| Formula | Space group | lab value | Theory | Longitudinal sound velocity [km/s] | S-wave velocity V$_S$ [km/s] | θ$_{Debye}$ [K] |
|---|---|---|---|---|---|---|
| TlGaTe$_2$ | I4/mcm | Debye temperature = 155 K (TlSe type) | vdW-DF2 | 2.33 | 1.26 | 124 |
| NiTa$_2$O$_6$ | P4$_2$/mnm | - | LDA | 6.22 | 3.23 | 475 |
| CsCl-type CsI | - | longitudinal speed of sound = 2.225 km/s (CsCl type, 286 K, Hill average from single-crystal constants, ultrasonic pulse), transverse speed of sound = 1.267 km/s (CsCl structure, polycrystal, derived from elastic constants and density, VRH average), Debye temperature = 102 K (from measurements near half the Debye temperature) | r2SCAN+rVV10 | 2.40 | 1.41 | 129 |
| chalcopyrite CdSiP$_2$ | - | Debye temperature = 282 K (chalcopyrite) | rVV10 | 5.72 | 3.18 | 373 |
| B6P | R-3m | Debye temperature = 1160 K (boron carbide type, from elastic constants, sound velocities) | GGA-PBEsol | 13.2 | 8.51 | 1353 |
| rhombohedral B$_4$C | - | longitudinal speed of sound = 14.3 km/s, transverse speed of sound = 8.78 km/s (ceramic, 298 K, hot-pressed, 97% purity, about 99% dense, unstressed, ultrasonic pulse-echo), Debye temperature = 1370 K (calorimetric) | BEEF-vdW | 13.7 | 8.53 | 1429 |
| Ca$_3$Al$_2$Si$_3$O$_{12}$ | Ia$\bar{3}$d | longitudinal speed of sound = 9.31 km/s (grossular (garnet)), transverse speed of sound = 5.43 km/s (grossular (garnet)), Debye temperature = 819 K (298 K, from elastic constants) | r2SCAN+D3 | 9.42 | 5.53 | 838 |
| rock-salt AgBr | Fm$\bar{3}$m | longitudinal speed of sound = 3.06 km/s (low temperature, LA phonon velocity near zone centre), Debye temperature = 145 K (single crystal) | revPBE | 2.58 | 1.06 | 120 |
| β-SiC | - | longitudinal speed of sound = 11.2 km/s (cubic), Debye temperature = 1200 K (3C); SiC (P63mc): transverse speed of sound = 7.62 km/s (ceramic, pressureless sintered Regular Hexoloy, residual porosity, density 3.152 g/cm3, ultrasonic) | revTPSS | 12.1 | 7.62 | 1134 |
| monoclinic Cu$_2$GeS$_3$ | - | longitudinal speed of sound = 5.66 km/s (298 K, ultrasonic), Debye temperature = 254 K (300 K) | r2SCAN+rVV10 | 5.46 | 2.85 | 358 |
| CaWO4 | I41/a | longitudinal speed of sound = 4.616 km/s (tetragonal, 293 K, Hill average of measured adiabatic single-crystal elastic constants), transverse speed of sound = 2.472 km/s (tetragonal, 293 K, Hill average of measured adiabatic single-crystal elastic constants), Debye temperature = 349.1 K (tetragonal, 293 K, from elastic constants, Hill average of measured adiabatic single-crystal elastic constants) | r2SCAN+rVV10 | 4.77 | 2.51 | 354 |
| rutile NiF$_2$ | - | longitudinal speed of sound = 6.147 km/s (rutile, 300 K, isotropic Hill average from single-crystal elastic constants, ultrasonic pulse), transverse speed of sound = 3.088 km/s (rutile, 300 K, isotropic Hill average from single-crystal elastic constants, ultrasonic pulse), Debye temperature = 461.9 K (rutile, 300 K, from elastic constants, from Hill average sound velocities at room temperature, ultrasonic pulse) | rev-vdW-DF2 | 5.91 | 2.81 | 409 |
| Ru | - | longitudinal speed of sound = 6.75 km/s (single crystal), transverse speed of sound = 3740 m/s (hcp), Debye temperature = 600 K (hexagonal, approximate) | GGA-PBE | 6.87 | 4.01 | 552 |
| rock-salt NbC | Fm-3m | Debye temperature = 761 K (calorimetric, per gram-atom of alloy, low-temperature heat capacity) | r²SCAN | 8.80 | 5.27 | 771 |
| rock-salt LiCl | Fm-3m | longitudinal speed of sound = 5.26 km/s (298 K), transverse speed of sound = 3.052 km/s (rock salt, 295 K, Hill average of single-crystal constants, ultrasonic pulse), Debye temperature = 422 K (calorimetric, limit T to 0 K) | PBE+D3 | 5.72 | 3.43 | 449 |
| chalcopyrite CdGeAs2 | I-42d | longitudinal speed of sound = 3.78 km/s, Debye temperature = 241 K (chalcopyrite, calorimetric, 0 K value, low-temperature specific heat) | rev-vdW-DF2 | 4.10 | 2.24 | 249 |
| Mo | Im-3m | longitudinal speed of sound = 6250 m/s (298 K), transverse speed of sound = 3505 m/s (293 K), Debye temperature = 375 K (calorimetric, fit at T near theta/2) | OFR2 | 6.57 | 3.48 | 464 |
| ThCr2Si2-type BaPd$_2$As$_2$ | - | BaPd2As2 (ThCr2Si2-type tetragonal, I4/mmm): Debye temperature = 144 K (single crystal, calorimetric, specific heat) | GGA-PBE | 3.77 | 2.06 | 243 |
| La$_3$Se$_4$ | I$\bar{4}$3d | Debye temperature = 195 K (calorimetric) | optB86b-vdW | 4.11 | 2.15 | 241 |
| tetragonal FeSe | - | Debye temperature = 200 K (roughly, from the speeds of sound, on a single crystal) | vdW-DF3-opt2 | 3.37 | 2.02 | 235 |
| Si | - | longitudinal speed of sound = 9 km/s (anisotropic), transverse speed of sound = 5.3 km/s (cubic), Debye temperature = 650 K (diamond) | PBE+D3 | 8.68 | 5.20 | 629 |
| CdO | Fm-3m | Debye temperature = 450 K | SCAN | 5.18 | 2.53 | 360 |
| Ba4Cu3Ge20 | Pm-3n | Debye temperature = 306 K (clathrate, calorimetric, heat capacity) | BLYP | 3.62 | 1.90 | 216 |
| CsCl-type TmCd | Pm$\bar{3}$m | - | vdW-DF-cx | 3.37 | 1.78 | 200 |
| BaIrO$_3$ | Pm$\bar{3}$m | BaIrO3 (3C): Debye temperature = 335 K (calorimetric, low-temperature specific heat) | revTPSS | 5.42 | 2.82 | 400 |
| FeGa$_3$ | P4$_2$/mnm | Debye temperature = 382 K (single crystal, calorimetric, T^3 term of heat capacity below 3 K) | PBE+D3 | 5.45 | 3.20 | 420 |
| Nb$_3$Au | Pm$\bar{3}$n | Debye temperature = 253 K (by calorimetry) | LDA | 5.15 | 2.48 | 314 |
| LaV$_2$Al$_{20}$ | Fd$\bar{3}$m | Debye temperature = 430 K (CeCr2Al20-type cubic, powder, calorimetric, heat capacity) | GGA-PBEsol | 7.24 | 4.31 | 557 |
| LuNi$_2$B$_2$C | I4/mmm | Debye temperature = 409 K (single crystal, 77 K, from elastic constants, from ultrasonic single-crystal elastic constants) | rev-vdW-DF2 | 5.87 | 2.96 | 446 |
| C16 Zr$_2$Ni | - | longitudinal speed of sound = 4.3 km/s (tetragonal CuAl2-type, 300 K, ultrasonic sound velocity), transverse speed of sound = 1.801 km/s (tetragonal CuAl2-type, 300 K, ultrasonic sound velocity), Debye temperature = 198 K (single crystal, from elastic constants, pulse-echo-overlap elastic constants at 4.2 K) | RPBE | 4.39 | 1.58 | 195 |
| NbFeSb | F$\bar{4}$3m | Debye temperature = 375 K (polycrystal, calorimetric, C/T vs T² fit below 11 K) | GGA-PBEsol | 5.84 | 3.15 | 405 |
| A15 V$_3$Ir | - | Debye temperature = 445 K (calorimetric, specific heat) | LDA | 6.38 | 3.45 | 487 |